Simulation summary

Experiment gives MnSe (NaCl type, Fm-3m) a band gap of 2.5 eV. We ran HSE06 on NiAs-type manganese selenide and found that its calculated band gap Eg is 2.1 eV. We ran r2SCAN on Os₃RuSi₄ (R3) and found that its calculated band gap Eg is 0.5 eV. We ran HSE06 on AlY₂TeSeBr₅ (C2) and found that its calculated band gap Eg is 3.5 eV. We ran HSE06 on Fe₂Se₃S (Pm) and found that its calculated band gap Eg is 1.6 eV. We ran HSE06 on AlMgKP₂ (P3m1) and found that its calculated band gap Eg is 2.1 eV. We ran r2SCAN on Sn₂Ti₅H₈ (P4/mmm) and found that its calculated band gap Eg is 0.0 eV. When Bi₂Mn₂K (I4/mmm) is calculated with r2SCAN+rVV10, the calculated band gap Eg is 0.0 eV. We ran DD-RSH-CAM with spin-orbit coupling on Ba2Sr2AsPH2 (P21) and found that its calculated band gap Eg is 2.2 eV. Experiment gives LiNbO3 (trigonal, R3c) a band gap of 4.0 eV. We ran HSE06 on lithium niobate (P6₃) and found that its calculated band gap Eg is 4.9 eV. When Sn₃Ge₄Si (P-43m) is calculated with HSE06, the calculated band gap Eg is 0.4 eV. In the lab, InS (Pnnm) shows a band gap of 1.9 eV (single crystal, 300 K, optical measurements). We ran HSE06 on indium monosulfide (C2/m) and found that its calculated band gap Eg is 2.2 eV. We ran r2SCAN on Sm₃O₇As (P2₁/c) (remark: 4f levels left out) and found that its calculated band gap Eg is 3.2 eV.